Computed values

Compound & Symmetry & Functional & Formation energy [eV/atom] & measured \\
\hline
LuNi & Pnma, orthorhombic & HSEsol & -0.5 & formation enthalpy -95 kJ/mol, or -0.49 eV per atom (give or take 0.023, by high-temperature direct synthesis calorimetry) \\